We ran r²SCAN+D3(BJ) on substitutional antimony on the selenium site (SbSe) (site 3 of 5) in ZrHf₄Se₁₀ in P-3m1, no. 164 (3.33% Sb-doped) and found that its cell parameter a is 3.753 Å, its lattice parameter c is 30.92 Å, its average nearest-neighbor distance at the 3-coordinate dopant site is 2.876 Å and its relative change in mean atomic volume is -0.107 %.
We ran GGA-PBE on Te substituting for P in InGaPAs in R3m (1 in 7) and found that its cell parameter a is 4.189 Å, its lattice parameter c is 20.55 Å, its average nearest-neighbor distance at the 4-coordinate dopant site is 2.832 Å and its relative change in mean atomic volume is 3.706 %.
We ran GGA-PBEsol on substitutional zinc on the cobalt site (ZnCo) (next to 8 Co and 4 Mn) in PtCo₆Mn in P4/mmm, no. 123 (16.7% Zn-doped) (remark: doubtful) and found that its cell parameter a is 3.610 Å, its lattice parameter c is 7.074 Å, its average nearest-neighbor distance at the 12-coordinate dopant site is 2.535 Å and its relative change in mean atomic volume is 5.423 %.
We ran GGA-PBEsol on NbRuO₄ in Cmmm, no. 65 and found that its cell parameter a is 6.485 Å, its unit-cell parameter b is 6.587 Å, its lattice parameter c is 3.085 Å, its theoretical density is 6.501 g/cc, its average nearest-neighbour interatomic distance is 1.994 Å and its minimum atomic pair distance r_min is 1.988 Å.
We ran GGA-PBEsol on diiron arsenide in P4/nmm, no. 129 and found that its cell parameter a is 3.570 Å, its lattice parameter c is 5.779 Å, its theoretical density is 8.413 g/cc, its average nearest-neighbour interatomic distance is 2.361 Å and its minimum atomic pair distance r_min is 2.357 Å. Experiment gives Fe2As (P4/nmm) a = 3.63, c = 5.98 Å (C38).
We ran r²SCAN on GeSi₃O₈ in C2, no. 5 and found that its cell parameter a is 7.057 Å, its unit-cell parameter b is 7.053 Å and its lattice parameter c is 6.927 Å.
We ran GGA-PBE on rock salt yttrium arsenide and found that its cell parameter a is 5.821 Å, its theoretical density is 5.518 g/cc, its average nearest-neighbour interatomic distance is 2.910 Å and its minimum atomic pair distance r_min is 2.910 Å. Measurements on it find a = 5.786 Å (NaCl type) and a density of 5.59 g/cm³ (cubic).
We ran GGA-PBEsol on PtNa₄O₄ in I4/m, no. 87 and found that its cell parameter a is 7.128 Å, its lattice parameter c is 4.675 Å, its theoretical density is 4.907 g/cc and its average nearest-neighbour interatomic distance is 2.094 Å.
We ran r²SCAN on HfTa2Nb3N6 in Pm and found that its cell parameter a is 2.992 Å, its unit-cell parameter b is 5.568 Å and its lattice parameter c is 7.906 Å.
We ran GGA-PBE on substitutional gallium on the aluminum site (GaAl) in AlNb₃C₂ in P6₃/mmc, no. 194 (16.7% Ga-doped) (remark: doubtful: differences from other cells or methods may come from unequal k-meshes, smearings or other settings) and found that its cell parameter a is 3.120 Å, its lattice parameter c is 19.20 Å, its average nearest-neighbor distance at the 12-coordinate dopant site is 2.995 Å and its relative change in mean atomic volume is -0.141 %.
When K2NiF4-type barium orthostannate is calculated with LDA, the cell parameter a is 4.103 Å, the lattice parameter c is 13.12 Å, the theoretical density is 6.877 g/cc, the average nearest-neighbour interatomic distance is 2.206 Å and the minimum atomic pair distance r_min is 2.048 Å. As measured, Ba2SnO4 (I4/mmm) has a = 4.13, c = 13.27 Å (diffraction). As measured, Ba2SnO4 (I4/mmm) has a density of 6.4 g/cm³ (nanostructure, experimental, nanocrystalline powder, hydrostatic in toluene).
We ran GGA-PBEsol on substitutional tellurium on the sulfur site (TeS) (site 1 of 5) in Hg₂Cd₄S₅Se in Cm, no. 8 (1 out of 15) and found that its cell parameter a is 15.45 Å, its unit-cell parameter b is 4.190 Å, its lattice parameter c is 9.966 Å, its average nearest-neighbor distance at the 4-coordinate dopant site is 2.758 Å and its relative change in mean atomic volume is 1.804 %.
When PdPtGe₂ in Pmn2₁, no. 31 is calculated with GGA-PBEsol, the cell parameter a is 3.652 Å, the unit-cell parameter b is 5.716 Å, the lattice parameter c is 6.135 Å, the theoretical density is 11.59 g/cc, the average nearest-neighbour interatomic distance is 2.483 Å and the minimum atomic pair distance r_min is 2.479 Å.
When BAlP₂ in P-4m2, no. 115 is calculated with GGA-PBEsol, the cell parameter a is 3.469 Å and the lattice parameter c is 5.213 Å.
When HfNbCN in R3m is calculated with GGA-PBE, the cell parameter a is 3.194 Å, the lattice parameter c is 15.74 Å, the theoretical density is 10.66 g/cc, the average nearest-neighbour interatomic distance is 2.246 Å and the minimum atomic pair distance r_min is 2.221 Å.
When GaAlSb2 in P3m1 is calculated with GGA-PBEsol, the cell parameter a is 4.328 Å and the lattice parameter c is 21.40 Å.